Calculated properties

In4Al3P6As (Cm) (on the lattice of In4Al3P6Sb) was studied in LDA, where its theoretical bandgap equals 1.09 eV. Within HSE06+D3(BJ), rhombohedral Hf₃S₅Se (R3, no. 146) is found to have a theoretical bandgap of 1.45 eV. When Hf3S5Se (alloy, P-3m1) is measured, the band gap is 1.73 eV (300 K, optical absorption edge). Within TPSS, tetragonal MgZr₂Ti (P4/mmm, no. 123) is found to have a theoretical bandgap of 0.00 eV. orthorhombic Cs₂Sn₂Br₄ClI (Amm2, no. 38) was studied in EV93, where its theoretical bandgap equals 1.25 eV. tetragonal ZrTi₃Au₄ (P4mm, no. 99) was studied in r2SCAN+rVV10, where its theoretical bandgap equals 0.00 eV. Within LDA, rhombohedral ZrTeHBr (R3m, no. 160) is found to have a theoretical bandgap of 1.33 eV. cubic TiRuAl₂ (Fm3̄m, no. 225) (same cell size and shape as TiAgAl₂) was studied in HSE06, where its theoretical bandgap equals 0.00 eV. Within HISS, KLiNb2O6 (R3) is found to have a theoretical bandgap of 4.78 eV. Within HSE06, orthorhombic Al₃PAs₂ (Imm2, no. 44) is found to have a theoretical bandgap of 2.12 eV. Within HSE06, orthorhombic W₂PtPd₃ (Pmm2, no. 25) is found to have a theoretical bandgap of 0.00 eV. monoclinic In₂ZrF₆ (C2/m, no. 12) (uniaxial [100] strain of +2%) was studied in SCAN+rVV10, where its theoretical bandgap equals 3.01 eV. Within PBE0, Ca4N2HCl (R-3m) is found to have a theoretical bandgap of 4.00 eV. tetragonal Sc₂Co (I4/mcm, no. 140) (same cell size and shape as Nb₂Co) was studied in HSE06, where its theoretical bandgap equals 0.00 eV. tetragonal SrNi₂As₂ (I4/mmm, no. 139) was studied in PBEsol, where its theoretical bandgap equals 0.00 eV. Measurements on SrNi2As2 (I4/mmm) find a band gap of 0 eV (a metal, no gap). WMoSi2C4 (P3m1) (-1% uniaxial strain along [0001]) was studied in HSE06, where its theoretical bandgap equals 0.00 eV. Within HSE06, orthorhombic Nb₅Ag (Cmmm, no. 65) (uniaxial [100] strain of -1.5%) is found to have a theoretical bandgap of 0.00 eV. Within GW (G0W0 from HSE06), tetragonal Cu₂CdGeTe₄ (I4̄2m, no. 121) (uniaxial [001] strain of +0.8%) is found to have a theoretical bandgap of 0.59 eV. cubic Sn₃Ge₅ (P4̄3m, no. 215) was studied in HSE06, where its theoretical bandgap equals 0.00 eV. scheelite-type BaWO4 (I41/a) (+3% biaxial strain in the (001) plane) was studied in DD-r2SCANH, where its theoretical bandgap equals 7.92 eV. Within HSE06, tetragonal Ag₅Cu₃ (P4/mmm, no. 123) (+1.5% uniaxial deformation along [110], cell otherwise fixed) is found to have a theoretical bandgap of 0.00 eV. tetragonal Mg₅Y (P4/mmm, no. 123) was studied in HSE06, where its theoretical bandgap equals 0.00 eV. Within DD-PBE0, InAlN2 (P3m1) (+1% biaxial strain in the (11-20) plane, other dimensions held) is found to have a theoretical bandgap of 1.91 eV. As measured, Al0.5In0.5N (alloy, wurtzite, P63mc) has an optical gap of 2.56 eV (film, sputtered on sapphire, degenerate n-type 10^20-10^21 cm-3, Burstein-Moss shifted). NaIrTe2 (P-3m1) was studied in SG4, where its theoretical bandgap equals 0.45 eV. tetragonal Rh₅Cd (P4/mmm, no. 123) was studied in r2SCAN+rVV10, where its theoretical bandgap equals 0.00 eV.